First-principles data

When MoF6(g) + 7/2 SiH3N(CH3)2(g) → MoSi2(s) + 3/2 SiF4(g) + 7/2 HN(CH3)2(g) + 7/2 H2(g) is calculated with rev-vdW-DF2 (remark: this method missed its lab check, putting depositions too far uphill), the reaction energy (electronic) is -7.16 eV, the reaction Gibbs energy at 200 °C with all gaseous species at partial pressures of 1 bar is -9.06 eV, the reaction Gibbs energy at 300 °C with all gaseous species at partial pressures of 1 bar is -9.48 eV and the reaction Gibbs energy at 400 °C with all gaseous species at partial pressures of 1 bar is -9.89 eV. We ran DFT (r2SCAN) on LiRhAl2 (Fm-3m) and found that its lattice parameter a is 5.9951 Å. Experiment gives it a = 5.977 Å (diffraction). We ran rev-vdW-DF2 on CH3CH2C(O)CHCCHCHCH on the (0001) surface of ruthenium and found that its shortest C–Ru bond length between adsorbate and surface is 2.07 Å, its shortest H–Ru bond length between adsorbate and surface is 2.00 Å, its shortest O–Ru bond length between adsorbate and surface is 2.06 Å, its longest C–H bond in the adsorbed species is 1.15 Å, its max. C-C bond length (adsorbate) is 1.53 Å and its intramolecular C–O bond length of the adsorbed species is 1.30 Å. When a Zn atom (bonded to 4 O; 3.88 Å from the defect) at an O vacancy holding two H (charge +2; as one H on metal and a hydroxyl; the missing O was bonded to 2 In, 1 Ga and 1 Zn; nearest metals Ga at 1.7 Å, Zn at 2.2 Å, In at 2.3 Å, In at 2.3 Å and In at 3.7 Å) in a-InGaZnO4 model prepared by cooling at 270 K/ps is calculated with LAK on r²SCAN geometries (remark: such values missed their lab check; a learned potential made the glass), the electric quadrupole interaction constant C_Q(⁶⁷Zn) is 26.9 MHz. We ran transition-state theory on optB88-vdW//r²SCAN+rVV10 (no better than guessing on published processes) on the initial uptake of RuO4 after the inhibitor benzotriazole (100 Pa; a layer with a one-molecule gap in each cell wherever it stays) on clean Ru(0001) vs. amorphous SiO2 with 4.1 OH/nm² (precursor gas at 10 Pa) (remark: r2SCAN+rVV10 missed its lab check on sticking probabilities; first steps on ideal surfaces, not a film's selectivity; one patch of a glass that a learned potential made; the limits are for a further step that takes 1 s or no time; the slab has a lower form; this approach missed its lab check on selectivity; uptake on Ru(0001) may be too high; uptake on SiO2 is rough) and found that its lower limit of the common logarithm of the Ru(0001)-to-SiO2 uptake-rate ratio at 150 °C is 10.1, its lower limit of the common logarithm of the Ru(0001)-to-SiO2 uptake-rate ratio at 250 °C is 6.3, its lower limit of the common logarithm of the Ru(0001)-to-SiO2 uptake-rate ratio at 350 °C is 5.8, its upper limit of the log10 uptake-rate ratio Ru(0001)/SiO2 at 150 °C is 22.2, its upper limit of the log10 uptake-rate ratio Ru(0001)/SiO2 at 250 °C is 10.5 and its upper limit of the log10 uptake-rate ratio Ru(0001)/SiO2 at 350 °C is 11.4. We ran DFT (LDA) on antipolar orthorhombic (Pbca) Hf0.5Zr0.5O2 with Ti on 6.25% of the cation sites (clamped to the polar phase's (001) plane at +2% biaxial strain, in its own lowest orientation, one quasi-random Hf15Zr15Ti2O64 cell) (remark: not checked against measurements) and found that its film energy relative to the polar orthorhombic phase (Pca2_1) film is -20.1 meV per formula unit. When a Si dangling bond with three Si back-bonds in the near-interface region of Si(001) covered by HfSiO4 (0.6 Å into the Si from interface 1, the upper (001) face of Si against HfSiO4, total charge 0, reaction: Si• + H2 → Si-H + H) is calculated with HISS + transition-state theory with a kT/h prefactor (remark: one path at one site in one model; the released atom ends up bonded, not free; the same calculation in HSE06 missed its lab check), the log10(k_forward [s⁻¹]), ZPE included, at 125 °C is 1.1 and the log10(k_forward [s⁻¹]), ZPE included, at 400 °C is 6.1. When a regular O atom near the interface of amorphous Al2O3 on cubic bixbyite (Ia3̄) In2O3(001) (1.9 Å into the amorphous Al2O3 from interface 1, total charge +1, reaction: O-H → H on another O, sought towards the channel's middle) is calculated with HSE06 + transition-state theory with a kT/h prefactor (remark: one path at one site in one model; the products have a lower arrangement; not checked against measurements), the log10 kr (s⁻¹, ZPE-corrected, T = 125 °C) is 8.7 and the log10 kr (s⁻¹, ZPE-corrected, T = 400 °C) is 10.6. We ran ωB97M(2)//PBE0-D3(BJ) on the gas-phase reaction Zn(OtBu)2 + H2S → Zn(OtBu)(SH) + tBuOH (remark: not checked against measurements; the reactants first form a complex; the barrier from the reactants' complex may be much higher) and found that its Δ‡H (one step, 298 K, from separated reactants) is -13.8 kJ mol⁻¹. We ran ωB97M-V/SMD//B3LYP-D4 on Ti–N bond breaking by HF2⁻(aq) in the Ti(OH)3-NH2 cluster model of an oxidized Ti nitride surface (3 added explicit waters, c(etchant) = 1 mol/L, via initial addition of the new group to the metal) (remark: this method missed its lab check; the metal has fewer neighbors than in many solids, so may react far more easily than its film; the metal may hold too few waters; ωB97M-V's barriers on metals are below measured ones) and found that its Gibbs free energy barrier at 25 °C (largest rise from the reactants or any preceding minimum) is 26.0 kJ mol⁻¹ and its log10(k_Eyring/s⁻¹) per bond at 25 °C with 1 mol/L etchant is 8.2. When an isolated Al adatom on H-passivated Si(111) with one H per top-layer Si atom (adsorbed without reacting with the surface) is calculated with r²SCAN+rVV10 (remark: this method missed its lab check), the adatom binding energy Eb, free-atom reference (positive = bound) is 0.82 eV. When AlMeCl2 adsorbed on hydroxylated α-Al2O3(0001), with 15.3 bridging OH per nm² (molecular adsorption, coverage 0.73 nm⁻²) is calculated with r²SCAN+rVV10, the E_def,surf is 0.76 eV, the E(adsorbate in adsorbed geometry) − E(relaxed free adsorbate) is 0.87 eV, the interaction energy between the deformed adsorbate and the deformed surface is -3.90 eV and the dispersion component of the adsorption energy from the nonlocal correlation functional is -0.38 eV.